DFT results

r²SCAN run on Na2Ba2Ir2O9 [P-3m1] finished: theoretical density = 7.05 g/cm³, energy above the lowest-energy combination of other phases = 15 meV per atom, cohesive energy per atom = 4.77 eV atom⁻¹
derived from a Pourbaix diagram (r2SCAN, with tabulated energies of ions and oxides) run on Mn₂ScO₆H [Cm], pH: 14 finished: largest thermodynamic driving force for aqueous decomposition at pH 14 over the 0.6 to 1.5 V potential window, normalized per Mn atom = 0.50 eV
r²SCAN run on La5Nb3N10 [P4mm] finished: volume per atom = 15 A^3/atom
r2SCAN+rVV10 run on TiMn₂S₆ [P3̄m1] finished: formation enthalpy = -1.0 eV atom⁻¹
HSE06 run on Th2IBrCl6 [C2] finished: theoretical smallest direct gap = 4.09 eV
r²SCAN run on Al₃Mg₄Li₃O₁₀ [C2/m] finished: volume per atom = 9 A^3/atom
r2SCAN+rVV10 run on Sr2Bi5O8Cl3 [P4/mmm] finished: theoretical density = 7.29 g/cm³, cohesive energy per atom = 4.26 eV atom⁻¹
PBE run on Li2CuSi [F-43m] finished: bulk modulus B = 69 GPa
r2SCAN+rVV10 run on VZrI₆ [R3] finished: theoretical density = 5.13 g/cm³, energy above the lowest-energy combination of other phases = -9 meV per atom, cohesive energy per atom = 3.44 eV atom⁻¹
r²SCAN run on Ni₂MnSc [Fm3̄m] finished: max. atomic moment = 3.91 μ_B, magnetization = 1.05 T, spin polarization ratio at the Fermi energy (absolute value) = 38 %
a fit to the RPA's screening (on r2SCAN's bands) run on Na₂KRb₃P₂ [P3m1] finished: screening wavenumber = 1.05 Å⁻¹
rev-vdW-DF2 run on PdTl₂Se₂ [Pbam] finished: magnetization M = 0.0 μ_B/atom
HSEsol run on Be₄MgTeSe₄ [P2₁] finished: theoretical bandgap energy = 3.6 eV
HSE06 run on Rb₃As₇ [P2₁/m] finished: theoretical bandgap energy = 2.0 eV
r²SCAN run on NiLi₇N₂ [R3̄m] finished: formation enthalpy = -0.3 eV atom⁻¹
r2SCAN+rVV10 run on AlNaS₂ [R3̄m] finished: volume per atom = 18 A^3/atom
r2SCAN+rVV10 run on ThRb₂I₆ [Fm3̄m] finished: volume per atom = 46 A^3/atom
r2SCAN+U run on VP2O7 [C2], element: Li finished: average binding energy E_b of Li in the voids of the host lattice = 3.92 eV atom⁻¹, average Li insertion potential vs. Li metal = 3.92 V, volumetric strain ΔV/V_0 due to filling with Li = 4.5 %, number of Li atoms inserted per formula unit = 1, E_hull of the Li-filled phase (that phase excluded from the hull) = 8 meV per atom
r²SCAN run on Lu2CdTiO6 [R3] finished: volume per atom = 13 A^3/atom
r²SCAN run on Cu₂CsBr₃ [Cmcm] finished: theoretical smallest direct gap = 1.90 eV [experimental value: optical gap 3.89 eV (powder, photoluminescence excitation peak at room temperature)]
PBEsol run on calcite-type AlBO3 [R-3c] finished: magnetization M = 0.0 μ_B/atom
r2SCANh run on BeZnSe₂ [Pmc2₁] finished: volume per atom = 20 A^3/atom
r2SCAN+D4 run on P2O2NH7 [P1] finished: theoretical density = 1.51 g/cm³, energy above the lowest-energy combination of other phases = 106 meV per atom
r²SCAN run on FeBa₃S₅ [I4/mcm] finished: magnetization M = 0.4 μ_B/atom
r²SCAN run on In₂Au [R3̄m] finished: volume per atom = 25 A^3/atom [experimental value: In2Au (Fm-3m): volume 22.91 Å³/atom (diffraction)]
HSE06 run on Mn₄MgSe₅ [I4̄] finished: max. atomic moment = 4.40 μ_B, magnetization = 0.00 T, min(E_non-FM) − E_FM = -64 meV per magnetic atom
r²SCAN run on Ir₃Os₄Ta [P6̄m2] finished: volume per atom = 14 A^3/atom
PBE, from the elastic constants run on Zr₂Mg₂Li₃B₂ [P6̄m2] finished: longitudinal elastic wave velocity of the polycrystalline aggregate = 5.44 km s⁻¹, transverse elastic wave velocity v_t of the polycrystalline material = 3.22 km s⁻¹, elastic Debye temperature = 357 K
r2SCAN+U run on CrHF₂ [C2/c] finished: magnetization M = 0.0 μ_B/atom
r²SCAN run on Al₁₀Ir₃Os₃Re₄ [P4mm] finished: volume per atom = 14 A^3/atom
PBE run on hexagonal chromium heminitride, spin-unpolarized finished: shear modulus = 143 GPa, modulus of elasticity in tension = 368 GPa [experimental value: Cr2N (hexagonal, P-31m): Young's modulus 313.8 GPa]
r²SCAN run on Mn₇ReN₂ [P4/mmm] finished: max. atomic moment = 4.29 μ_B, magnetization = 0.80 T, spin polarization ratio at the Fermi energy (absolute value) = 33 %